Within DFT-r2SCAN, a neutral Mn self-interstitial in Mn3 Rb2 S4 (C2/m) (36-atom simulation cell) (remark: not the ground state) is found to have a M_tot per cell of 63 μB and a maximum local spin moment of 4.369 μB.
A neutral Ta vacancy in AlZrTaO6 (P42nm) (36-atom cell, from the pure elements) was studied in DFT-r2SCAN, where its E_form equals 17.73 eV.
Within MS1, neutral H at an interstitial site in Ca6 Se8 Y1 (Fm-3m) (30-atom supercell, referenced to the pure elements) (remark: doubtful: it includes the strain energy of another functional's geometry) is found to have an E_form of -0.50 eV.
Au2 In1 Zn2 (P4/mbm) was studied in PBEsol+SOC (remark: without LO-TO splitting), where its ω_max(Γ) equals 185 cm-1.
L21 Co2FeAl was studied in r2SCAN+rVV10, where its DOS within ~0.4 eV of EF equals 0.363 states/eV per atom, its spin polarization P close to the Fermi level equals 0.85 % and its maximum local spin moment equals 2.941 μB. Experiment gives CoFe0.5Al0.5 (Pm-3m) an ordered moment of 2.68 μB (film, 10 nm, for Fe, 300 K, XMCD sum rules).
A neutral vacant S site (3-fold site) in In5 S8 (I-4m2) (26-atom supercell, S-rich conditions) was studied in DFT-r2SCAN, where its E_form equals -1.05 eV.
Within DFT-PBEsol, Al4 O12 Sc3 Y1 (Pm) (remark: doubtful) is found to have an electron effective mass m* of 3.29 m₀.
Within DFT (LDA), Ga2 S1 Te2 (100) (Imm2) (thickness t = 6.2 Å) is found to have a CBM depth below vacuum of 4.13 eV.
ScCuAgAl3 (P63/mmc) was studied in DFT-r2SCAN, where its atomic volume equals 16.8 A^3/atom.
Within AM05, Ir1 Nb1 (Pmma) (remark: doubtful: the average over energy may be far from the value at the Fermi level itself, and can even change the other way) is found to have a DOS within ~0.4 eV of EF of 0.868 states/eV per atom.
Within DFT-HSE06, a neutral vacant Ag site (next to 7 Ag and 5 Al) in Ag4 Al3 (Immm) (35-atom simulation cell) is found to have a DOS within ~0.4 eV of EF of 0.246 states/eV per atom.
Cs1 Na2 Se4 Ta1 (I-42m) was studied in DFT-PBEsol, where its electron effective mass m* equals 0.91 m₀.
Pt1 Se6 Sn2 (P-31m) was studied in vdW-DF2, where its calculated electronic band gap equals 0.38 eV.
O substituting for N (site 1 of 6) in In5Al3N8 (Pm) (1 in 16) was studied in DFT-r2SCAN, where its ΔE_sub equals -2.06 eV.
Within DFT-PBEsol, Mo2 Nb2 Zr1 (001) (Cmcm) (thickness t = 4.7 Å) is found to have a calculated electronic band gap of 0.00 eV.
Within DFT-r2SCAN, In4 Sn1 Te5 (100) (I4/mmm) (thickness t = 8.8 Å) (remark: doubtful: the cells may differ in a second way, such as a distortion that only some of them made, so their differences needn't come from the stated change) is found to have a film thickness (nucleus to nucleus) of 7.705 Å and a shortest interatomic distance of 2.869 Å.